DFT results

La₂RhPt₃Sn₄ [#115], at 4 GPa | r2SCAN | cell volume per atom: 21.8 Å³ per atom
TaCoIrAl₅ [#3], P2 order | r2SCAN+rVV10 | cell volume per atom: 14.3 Å³ per atom
FeCu₂Au [#166] | LDA | cell volume per atom: 12.7 Å³ per atom
Pt₃Pd₂In [#70], -2% biaxial strain in the (001) plane | r2SCAN | cell volume per atom: 15.6 Å³ per atom
lanthanum monosilicate [#15] | r2SCAN+SOC | cell volume per atom: 16.3 Å³ per atom
Nb₅V₂ [#139] | SevenNet-l3i5 (machine-learned potential) | cell volume per atom: 16.9 Å³ per atom
Sn4S3Te [Cmmm], at 2 GPa | SG4 | cell volume per atom: 24.3 Å³ per atom
magnesium aluminum oxide spinel, -1.5% uniaxial strain along [111] | MACE-MPA-0 (machine-learned potential) | cell volume per atom: 9.6 Å³ per atom; vs experimental value: unstrained MgAl2O4 (Fd-3m): volume 9.87 Å³/atom (diffraction)
W4S4Te3Se [Cm], -0.8% uniaxial strain along [010] | rev-vdW-DF2 | cell volume per atom: 20.8 Å³ per atom
Ni8N [P42/mnm] | PET-OMat-S (machine-learned potential) | cell volume per atom: 10.4 Å³ per atom
Al₅As₄Sb [#44], +3.6% biaxial strain in the (001) plane | PET-MAD-S 1.6 (machine-learned potential) | cell volume per atom: 25.0 Å³ per atom
ScBN₂ [#39] | r2SCAN+rVV10 | cell volume per atom: 9.7 Å³ per atom
Mg6Si2NF [Fm-3m], +0.8% biaxial strain in the (111) plane | B3LYP | cell volume per atom: 15.9 Å³ per atom
NbPd [#123] | r2SCAN | cell volume per atom: 16.1 Å³ per atom
TiNbSi₄ [#22] | MACE-MPA-0 (machine-learned potential) | cell volume per atom: 14.5 Å³ per atom
Nb₆AlSb [#200] | r2SCAN | cell volume per atom: 18.0 Å³ per atom
Ag12Al5In [P-62m] | HSE06 | cell volume per atom: 17.2 Å³ per atom
Ba₂MnP₂O₈ [#12], -1.6% biaxial strain in the (001) plane | CHGNet 0.3.0 (machine-learned potential) | cell volume per atom: 16.8 Å³ per atom; vs experimental value: unstrained Ba2MnP2O8 (P21/c): volume 14.89 Å³/atom (diffraction)
MgCePd₂P₂ [#164] | PET-OMat-S (machine-learned potential) | cell volume per atom: 17.8 Å³ per atom
GaAl₇P₂As₆ [#6] | r2SCAN | cell volume per atom: 22.2 Å³ per atom
Ca₂InSbO₆ [#146] | r2SCAN | cell volume per atom: 12.8 Å³ per atom
NaLiGeTeO₆ [#146], -1% biaxial strain in the (0001) plane | r2SCAN | cell volume per atom: 11.3 Å³ per atom
zinc tungsten oxide [#13], at 5 GPa | HSE06 | cell volume per atom: 10.8 Å³ per atom; vs experimental value: ZnWO4 (P2/c) at ambient pressure: volume 11.07 Å³/atom (293 K, diffraction)
YGa₂ [#141] | PET-OMat-S (machine-learned potential) | cell volume per atom: 21.3 Å³ per atom; vs experimental value: YGa2 (P6/mmm): volume 21.10 Å³/atom (diffraction)
Ga6AlSb3As4 [Imm2] | PET-MAD-S 1.6 (machine-learned potential) | cell volume per atom: 25.3 Å³ per atom
ZrNiSi₃ [#65] | HSE06 | cell volume per atom: 14.8 Å³ per atom
TaV3O8 [R-3] | MACE-MPA-0 (machine-learned potential) (remark: doubtful: it relaxed to a cell whose proportions differ from the given one's by over 8%) | cell volume per atom: 10.0 Å³ per atom
AgAlSiTe₄ [#82], +2.4% uniaxial strain along [001] | LAK | cell volume per atom: 33.2 Å³ per atom
TiCoAl [#189] | PBEsol | cell volume per atom: 13.3 Å³ per atom
A15 V₃Pt [#223], at 1.5 GPa | MEAM (force field) | cell volume per atom: 13.9 Å³ per atom; vs experimental value: V3Pt (Pm-3n) at ambient pressure: volume 13.89 Å³/atom (diffraction)
Sr₂IrCd₂ [#12] | PBEsol | cell volume per atom: 27.4 Å³ per atom
Ba₂CaRuSe₆ [#87] | SevenNet-0 (machine-learned potential) | cell volume per atom: 28.3 Å³ per atom